Calculated properties

When rutile NiF2 is calculated with rVV10, the bulk modulus is 118 GPa. Measurements on it find a bulk modulus of 120.7 GPa (adiabatic). When CrOCl in Pmmn is calculated with r2SCAN, Reuss's bound, as under hydrostatic pressure, the bulk modulus is 15 GPa. Experiment gives CrOCl (Pmmn) a bulk modulus of 29 GPa (orthorhombic FeOCl-type layered ambient phase, single crystal, single-crystal x-ray diffraction in diamond anvil cell). When Ca4LaO(BO3)3 in Cm, no. 8 is calculated with PBE0, the bulk modulus is 100 GPa. When Be3Mn4Si3O12S in P-43n is calculated with optB86b-vdW, the bulk modulus is 116 GPa. In experiments on it, the bulk modulus is 111 GPa (helvite, single crystal, single-crystal compression). We ran RPA on bismuthinite (Bi2S3) (at the r2SCAN+rVV10 geometry) (remark: Reuss's bound; only a stand-in for this quantity) and found that its bulk modulus is 36 GPa. When Bi2S3 (Pnma) is measured, the bulk modulus is 36.6 GPa (pressure-volume equation of state). We ran r2SCANh on zincblende ZnSe in F-43m, no. 216 and found that its bulk modulus is 66 GPa. In experiments on ZnSe (F-43m), the bulk modulus is 62.4 GPa. When tetragonal CsPb2Br5 is calculated with r2SCAN, Reuss's bound, as under hydrostatic pressure, the bulk modulus is 13 GPa. Experiment gives it a bulk modulus of 11.5 GPa (tetragonal layered, high-pressure diffraction). We ran B3LYP, Reuss's bound, as under hydrostatic pressure on K2Mg(CO3)2 in R-3m and found that its bulk modulus is 45 GPa. Experiment gives K2Mg(CO3)2 (R-3m) a bulk modulus of 57 GPa (single crystal, synchrotron single-crystal XRD in a diamond-anvil cell). We ran BEEF-vdW on α-AlO(OH) and found that its bulk modulus is 133 GPa. Measurements on it find a bulk modulus of 145.3 GPa (ultrasonics by Haussühl). When orthorhombic YTiO3 is calculated with LDA, the bulk modulus is 214 GPa. Measurements on it find a bulk modulus of 163 GPa (orthorhombic perovskite (GdFeO3 type), 295 K, synchrotron powder XRD in diamond-anvil cell). When dhcp La is calculated with LAK, the bulk modulus is 24 GPa. Experimentally, La (P63/mmc) has a bulk modulus of 24.3 GPa (dhcp). We ran r²SCAN on skutterudite CeRu4Sb12 and found that its bulk modulus is 103 GPa. Measurements on CeRu4Sb12 (Im-3) find a bulk modulus of 96.6 GPa (filled skutterudite, single crystal, 4.2 K, ultrasonic phase comparison). We ran revPBE+D3 on cubic BaTiO3 and found that its bulk modulus is 167 GPa. In experiments on it, the bulk modulus is 200 GPa (cubic perovskite). We ran BLYP on orthorhombic OsB2 in Pmmn, no. 59 and found that its bulk modulus is 278 GPa. In experiments on OsB2 (Pmmn), the bulk modulus is 365 GPa. When alpha-Fe is calculated with r2SCAN+rVV10, the bulk modulus is 182 GPa. Measurements on Fe (Im-3m) find a bulk modulus of 168 GPa (α, 300 K). We ran rev-vdW-DF2 on scheelite ZrGeO4 and found that its bulk modulus is 214 GPa. Experiment gives it a bulk modulus of 238 GPa (high-pressure angle-dispersive powder X-ray diffraction). When α-CuInSe2 is calculated with B3LYP, the bulk modulus is 49 GPa. Experimentally, it has a bulk modulus of 72 GPa (X-ray diffraction in a diamond anvil cell). When rock-salt EuSe in Fm-3m is calculated with LDA, the bulk modulus is 58 GPa. In the lab, it shows a bulk modulus of 53 GPa (cubic). We ran optB86b-vdW on B4C in Cm, no. 8 and found that its bulk modulus is 238 GPa. Experimentally, B4C (R-3m) has a bulk modulus of 234.9 GPa (ceramic, 298 K, ultrasonic). We ran vdW-DF3-opt2 on CeSn3 in Pm-3m, no. 221 and found that its bulk modulus is 62 GPa. In experiments on CeSn3 (Pm-3m), the bulk modulus is 54.3 GPa (Cu3Au type). When Th3P4-type La3S4 is calculated with vdW-DF2, the bulk modulus is 63 GPa. Measurements on La3S4 (I-43d) find a bulk modulus of 74 GPa. We ran SCAN on xenotime HoPO4 and found that its bulk modulus is 152 GPa. Experimentally, HoPO4 (I41/amd) has a bulk modulus of 152 GPa (zircon, single crystal, 300 K, high-pressure single-crystal XRD). When gamma-CuI in F-43m, no. 216 is calculated with GGA-PBEsol, the bulk modulus is 49 GPa. Experimentally, it has a bulk modulus of 35.5 GPa. We ran optB88-vdW on zincblende GaP in F-43m, no. 216 and found that its bulk modulus is 76 GPa. Experimentally, it has a bulk modulus of 89.3 GPa. When L12 Zr3Al is calculated with optB88-vdW, the bulk modulus is 102 GPa. We ran RPBE, Reuss's bound, as under hydrostatic pressure on rutile ZnF2 and found that its bulk modulus is 74 GPa. As measured, it has a bulk modulus of 105.2 GPa (adiabatic). When chalcopyrite CuAlS2 is calculated with GGA-PBE, the bulk modulus is 80 GPa. When CuAlS2 (I-42d) is measured, the bulk modulus is 94 GPa (chalcopyrite). When Nb2SnC MAX phase in P63/mmc, no. 194 is calculated with r2SCAN0, the bulk modulus is 191 GPa. When it is measured, the bulk modulus is 180 GPa (MAX phase). When HgTe in F-43m, no. 216 is calculated with AM05, the bulk modulus is 39 GPa. Experimentally, it has a bulk modulus of 44 GPa (cubic ZnS type, mean cation polyhedral modulus, equals crystal's by symmetry). When Pb in Fm-3m is calculated with B3LYP, the bulk modulus is 38 GPa. Experimentally, it has a bulk modulus of 43 GPa (300 K). We ran LDA, Reuss's bound, as under hydrostatic pressure on brucite (Mg(OH)2) and found that its bulk modulus is 69 GPa. In experiments on Mg(OH)2 (P-3m1), the bulk modulus is 42 GPa (quasi-hydrostatic compression). We ran r2SCAN+D3, Reuss's bound, as under hydrostatic pressure on reedmergnerite (NaSi3BO8) and found that its bulk modulus is 74 GPa. In experiments on NaSi3BO8 (P-1), the bulk modulus is 69.8 GPa (triclinic feldspar, B ordered in T1o, single crystal, 300 K, high-pressure single-crystal X-ray diffraction).